{"formula": "Mo₃Cr", "sg": "Pm3̄n, cubic", "xc": "PBEsol", "DOS within ~0.2 eV of EF [states/eV per atom]": 0.648, "shear modulus (VRH average) [GPa]": 114.9, "Young's modulus E in the Hill approximation [GPa]": 302.6, "C11 [GPa]": 538.3, "C12 [GPa]": 143.8, "C44 [GPa]": 78.76}
{"formula": "TiVW", "sg": "P3m1, trigonal", "xc": "HSE06", "remark": "doubtful: it includes the strain energy of another functional's geometry", "enthalpy of formation [eV per atom]": 0.0}
{"formula": "HP1-SiS₂", "case": "at 4 GPa", "xc": "LDA", "cell volume per atom [Å³/atom]": 19, "measured": "SiS2 (I-42d) at ambient pressure: volume = 21.34 Å³/atom (diffraction)"}
{"formula": "ReRh₂", "sg": "Cmcm, orthorhombic", "xc": "optB88-vdW", "DOS within ~0.2 eV of EF [states/eV per atom]": 0.678}
{"formula": "TiNbP₂", "sg": "P3̄m1, trigonal", "case": "on the lattice of TiWP2", "xc": "HISS", "lowest q = 0 optical phonon frequency ν_opt (minus sign if imaginary) [cm⁻¹]": 240.6}
{"formula": "TaCo₂As₂", "sg": "P3̄m1, trigonal", "case": "on the lattice of TaCo2P2", "xc": "HSE06", "remark": "without LO-TO splitting", "maximum zone-center phonon frequency (no LO-TO splitting) [cm⁻¹]": 406}
{"formula": "In₄AsP₃", "sg": "Pm3̄m, cubic", "xc": "PBEsol", "DOS within ~0.4 eV of EF [states/eV per atom]": 0.492, "energy of mixing ΔE_mix (reference states: InP and InAs, both in space group Fm3̄m) [meV per atom]": 9.853}
{"formula": "ScZrPd₆", "sg": "P4/mmm, tetragonal", "xc": "PET-OMat-S (machine-learned potential)", "remark": "without LO-TO splitting", "maximum zone-center phonon frequency (no LO-TO splitting) [cm⁻¹]": 197}
{"formula": "Zr₃Pd₄BiAs₃", "sg": "I222, orthorhombic", "xc": "r2SCAN", "conduction-band effective mass [m_e]": 0.43}
{"formula": "InRuAs", "sg": "P6̄2m, hexagonal", "xc": "PBEsol", "DOS within ~0.2 eV of EF [states/eV per atom]": 0.696}
{"formula": "rock-salt BaO", "sg": "Fm3̄m, cubic", "case": "-0.5% biaxial strain in the (110) plane", "xc": "r2SCAN", "cell volume per atom [Å³/atom]": 21}
{"formula": "AuGaSe₂", "sg": "I4̄2d, tetragonal", "xc": "WC", "cell volume per atom [Å³/atom]": 24}